SnTe3O8 (Ia-3): calculated and measured properties

Volume
- calculated, HSE06: 15.15 Å³/atom
- calculated, HSEsol: 14.34 Å³/atom
- calculated, r2SCAN: 14.86 Å³/atom
- calculated, HSE06+D3: 14.03 Å³/atom
- expt.: 14.42 Å³/atom (diffraction)

Formation energy
- calculated, HSE06+D3: -1.206 eV/atom
- calculated, HSE06: -1.14 eV/atom
- calculated, HSEsol: -1.221 eV/atom
- calculated, r2SCAN: -1.276 eV/atom
- expt.: -1613.7 kJ/mol, or -1.3937 eV/atom (formation enthalpy, cubic, 296 K, Knudsen effusion mass spectrometry)

Density
- calculated, HSE06: 5.75 g/cm³
- calculated, r2SCAN: 5.86 g/cm³
- calculated, HSE06+D3: 6.21 g/cm³
- calculated, HSEsol: 6.08 g/cm³
- expt.: 6.02 g/cm³ (cubic, experimental density)
- expt.: 6.04 g/cm³ (cubic, calculated from lattice parameter, X-ray density)